We ran SevenNet-l3i5 (machine-learned potential) on Ba₂SnNbO₆ (No. 123) and found that its shear modulus (Hill average) is 72.73 GPa, its Young's modulus (Hill average) is 179.9 GPa, its elastic constant C11 is 211.3 GPa, its elastic constant C12 is 71.32 GPa, its elastic constant C13 is 54.23 GPa and its elastic constant C33 is 242.6 GPa.
We ran HSE06@PBE on MgNb₂O₆ (No. 65) and found that its computed smallest direct gap is 4.210 eV. Experimentally, MgNb2O6 (Pbcn) has an optical gap of 4.2 eV (single crystal, 15 K, optical absorption edge).
When Co2Pd (P-3m1) (-3% biaxial strain in the (0001) plane) is calculated with DFT-PBEsol, the lattice constant a is 2.510 Å, the lattice constant c is 6.331 Å, the density is 10.78 g/cm³, the mean distance to the nearest neighbour is 2.431 Å, the shortest distance from Pd to its first shell of neighbours is 2.510 Å and the longest distance from Pd to its first shell of neighbours is 2.646 Å.
We ran EAM (force field) on Al (initial structure: fcc) and found that its volume is 17 Å³ per atom. In the lab, it shows a volume of 16.60 Å³/atom (diffraction).
When a sheet of NbCoTe2 (-1% biaxial strain in its plane) is calculated with DFT-PBEsol, the work function is 4.4 eV.
We ran DFT (r2SCAN) on CoNiAu₂Sn₄ (No. 10) and found that its formation energy is -0.1 eV per atom.
When Mg₂TiZrO₆ (No. 146) is calculated with MACE-MPA-0 (machine-learned potential), the volume is 11 Å³ per atom.
We ran rigid-ion Morse (force field) on alpha-quartz SiO₂ and found that its shear modulus (Hill average) is 40.73 GPa, its Young's modulus (Hill average) is 90.06 GPa, its elastic constant C11 is 86.61 GPa, its elastic constant C12 is 8.85 GPa, its elastic constant C13 is 11.79 GPa and its elastic constant C33 is 106.3 GPa. Experimentally, it has a shear modulus of 45 GPa (quartz, isotropic polycrystalline average), a Young's modulus of 95.6 GPa (single crystal, Hill average of measured single-crystal constants), a C11 of 86.8 GPa (α quartz, single crystal), a C12 of 7.04 GPa (quartz, trigonal, single crystal, 298 K), a C13 of 11.91 GPa (quartz, single crystal, constant electric field) and a C33 of 107.2 GPa (α-quartz, 298 K, constant electric field).
We ran DFT-PBEsol on CO₂-V and found that its density is 3.210 g/cm³, its mean distance to the nearest neighbour is 1.394 Å, its lattice constant a is 3.916 Å, its lattice constant c is 5.939 Å and its mean distance from the C site to its 4 nearest neighbours is 1.394 Å. Experimentally, CO2 (solid, Pa-3) has a density of 1.562 g/cm³ (194.65 K, dry ice).
We ran DFT-PBEsol on HfSiC₂ (No. 156) and found that its elastic constant C13 is 105.9 GPa, its elastic constant C33 is 374.8 GPa, its elastic constant C44 is 8.19 GPa and its Poisson's ratio (Hill average) is 0.388.
We ran MACE-MPA-0 (machine-learned potential) on Mg₆Zn₂BN (No. 123) and found that its lowest optical phonon at the zone centre (negative if imaginary) is 70.24 cm⁻¹.
We ran PET-OMat-S (machine-learned potential) on YAl₂Ge₂ (No. 164) and found that its volume is 21 Å³ per atom. Measurements on it find a volume of 20.52 Å³/atom (diffraction).
When Fe₃SnSi (No. 160) (+2% biaxial strain in (0001), no Poisson relaxation) is calculated with DFT-PBE, the density of states within about 0.2 eV of the Fermi level is 0.612 states/eV per atom, the spin polarisation near the Fermi level is 0.38 %, the largest spin moment on one atom is 2.076 μB and the mean in-plane stress, positive in tension is 5.979 GPa.
When cubic perovskite BaTiO₃ is calculated with PW91, the volume is 13 Å³ per atom. Experiment gives BaTiO3 (Pm-3m) a volume of 13.14 Å³/atom (298 K, diffraction).
We ran DFT-PBEsol on La₂YScO₆ (No. 38) and found that its mean electron effective mass is 0.96 electron masses.
We ran LAK on Sc₂AlN₃ (No. 71) (at the lattice parameters of Sc₂GaN₃) and found that its mean electron effective mass is 0.38 electron masses.